Calculated properties

When rock-salt KBr (Fm-3m) is calculated with rev-vdW-DF2 (remark: without LO-TO splitting), the ω_max(Γ) is 119 cm⁻¹. As measured, KBr (Fm-3m) has a highest zone-centre phonon of 115 cm⁻¹ (film, far-infrared transmission).